{"formula": "B2 TmZn", "case": "(1 1 0) face, 4.9 Å thin film", "xc": "r²SCAN", "theoretical bandgap energy [eV]": 0.00}
{"formula": "β-SrSi2", "sg": "I41/amd", "case": "(1 0 0) face, 4.4 Å thin film", "xc": "rev-vdW-DF2", "work function φ [eV]": 3.09}
{"formula": "HfTa2C3", "sg": "I4/mmm", "case": "substitutional phosphorus on the carbon site (next to 4 Hf and 2 Ta), sublattice concentration 1/15", "xc": "PBEsol", "substitution energy [eV]": 1.79}
{"formula": "AlB3N2AsP", "sg": "Cm", "xc": "r²SCAN", "mass per unit volume [g/cm³]": 2.720, "mean NN distance [angstrom]": 1.723, "unit cell dimension a [angstrom]": 16.46, "length of lattice vector b [angstrom]": 3.032, "lattice parameter c [angstrom]": 4.952, "lattice parameter β (conventional cell) [degrees]": 107.3}
{"formula": "Li15Si4", "sg": "I-43d", "xc": "PBEsol", "unit cell dimension a [angstrom]": 10.52, "measured": "a = 10.687 Å (298 K, diffraction)"}
{"formula": "Ti2MnCo", "sg": "P4/mmm", "xc": "SevenNet-l3i5 (machine-learned potential)", "remark": "without LO-TO splitting", "maximum zone-center phonon frequency (no LO-TO splitting) [cm-1]": 267}
{"formula": "IrPd2NiGe2", "sg": "P21/m", "case": "(0 1 0) face, 3.8 Å thin film", "xc": "PBE", "work function φ [eV]": 4.80}
{"formula": "Fe2CoNi", "sg": "P4/mmm", "xc": "EAM (force field)", "remark": "doubtful: it relaxed to a cell whose proportions differ from the given one's by over 8%", "bulk modulus B_0 [GPa]": 157}
{"formula": "orthorhombic ZnSiN2", "sg": "Pna21", "xc": "PET-MAD-S 1.6 (machine-learned potential)", "formation energy from the elements [eV atom⁻¹]": -1.00}
{"formula": "marcasite-type FeSe2", "case": "substitutional sulfur on the selenium site, sublattice concentration 1/16", "xc": "PBEsol", "substitution energy [eV]": -0.24}
{"formula": "rutile-type IrO2", "case": "substitutional gallium on the iridium site, sublattice concentration 1/8", "xc": "vdW-DF-C09", "density of states within about 0.4 eV of the Fermi energy [states/eV per atom]": 0.447}
{"formula": "Cu2SeBr", "sg": "R3m", "xc": "PBEsol", "unit cell dimension a [angstrom]": 3.853, "lattice parameter c [angstrom]": 19.55, "mass per unit volume [g/cm³]": 5.670, "mean NN distance [angstrom]": 2.340, "shortest interatomic distance d_min [angstrom]": 2.293}
{"formula": "Ca3NbO4", "sg": "Pm-3m", "case": "Mg substituting for Ca, 1 in 12", "xc": "PBEsol", "substitution energy [eV]": 0.91}
{"formula": "rock-salt PbSe", "sg": "Fm-3m", "case": "As substituting for Se, 1 in 16", "xc": "LDA", "remark": "doubtful: it includes the strain energy of another functional's geometry", "substitution energy [eV]": 1.11}
{"formula": "HfSnS2Se2", "sg": "Pm", "xc": "PET-OMat-S+D3(BJ) (machine-learned potential)", "G_VRH [GPa]": 18.04, "E_VRH [GPa]": 45.89, "VRH Poisson's ratio": 0.272}
{"formula": "rutile SnO2", "sg": "P42/mnm", "case": "(1 0 0) face, 11.9 Å thin film", "xc": "HSE06@PBE", "theoretical lowest direct band-gap energy E_dir [eV]": 3.055, "measured": "SnO2 (P42/mnm): band gap = 3.7 eV (n-type)"}
{"formula": "SiGeC2O8", "sg": "P1", "xc": "PBE", "effective mass of electrons [m_0]": 1.58}
{"formula": "Sn2GeSi", "sg": "P3m1", "xc": "r²SCAN", "unit cell dimension a [angstrom]": 4.251, "lattice parameter c [angstrom]": 7.149, "mass per unit volume [g/cm³]": 5.019, "mean NN distance [angstrom]": 2.588, "shortest distance between non-H atoms [angstrom]": 2.549}
{"formula": "CuSn4", "sg": "Ccce", "case": "(1 1 0) face, 11.1 Å thin film", "xc": "PBEsol", "work function φ [eV]": 4.20}
{"formula": "Ga4P3N", "sg": "Cm", "case": "C substituting for P (site 2 of 3), 8.33% C", "xc": "PBE", "unit cell dimension a [angstrom]": 13.68, "length of lattice vector b [angstrom]": 3.665, "lattice parameter c [angstrom]": 6.382, "mean dopant-site bond length (CN = 4) [angstrom]": 2.033, "change in cell volume per atom [%]": -3.438}
{"formula": "LaSbO4", "sg": "Cmc21", "xc": "PBEsol", "mass per unit volume [g/cm³]": 6.628, "mean NN distance [angstrom]": 2.039, "unit cell dimension a [angstrom]": 3.970, "length of lattice vector b [angstrom]": 14.67, "lattice parameter c [angstrom]": 5.585, "mean nearest-neighbour (NN) distance of antimony for a coordination number of 6 [angstrom]": 1.990}
{"formula": "Si2P2O", "sg": "Cmc21", "case": "(0 1 0) face, 12.7 Å thin film", "xc": "PBEsol", "electron affinity (EA) [eV]": 4.27}
{"formula": "Ga2PAs", "sg": "P3m1", "xc": "PET-OMAD-S (machine-learned potential)", "formation energy from the elements [eV atom⁻¹]": -0.34}
{"formula": "CsScW2O8", "sg": "P-3m1", "xc": "PBE", "formation energy from the elements [eV atom⁻¹]": -2.56}
{"formula": "LaTiSi2", "sg": "Pmn21", "case": "(110) surface, 10.1 Å film", "xc": "PBEsol", "theoretical bandgap energy [eV]": 0.00}
{"formula": "HgZn7Se8", "sg": "Pm", "xc": "HSE06@PBE", "theoretical bandgap energy [eV]": 1.54}
{"formula": "In2O2ClBr", "sg": "Pmm2", "case": "freestanding sheet, 1-layer", "xc": "HSE06@PBE", "theoretical lowest direct band-gap energy E_dir [eV]": 3.515}
{"formula": "In2GaAl2P5", "sg": "R3m", "xc": "PBEsol", "formation energy from the elements [eV atom⁻¹]": -0.37}
{"formula": "pyrite CuS2", "case": "(0 0 1) face, 5.7 Å thin film", "xc": "LDA", "density of states within about 0.2 eV of the Fermi energy [states/eV per atom]": 0.831}
{"formula": "Heusler LiAg2In", "case": "substitutional lutetium on the silver site, sublattice concentration 1/16", "xc": "r2SCAN+D3(BJ)", "remark": "doubtful: it includes the strain energy of another functional's geometry", "substitution energy [eV]": 0.49}
{"formula": "Fe2Pt3Ni", "sg": "P2/m", "case": "(0 0 1) face, 6.6 Å thin film", "xc": "WC", "remark": "doubtful: it includes the strain energy of another functional's geometry", "surface energy γ [J/m²]": 2.12}
{"formula": "BaPbSn2F8", "sg": "C2/m", "case": "freestanding sheet, 2 ML", "xc": "rev-vdW-DF2", "cleavage energy E_cl [J/m²]": 0.35}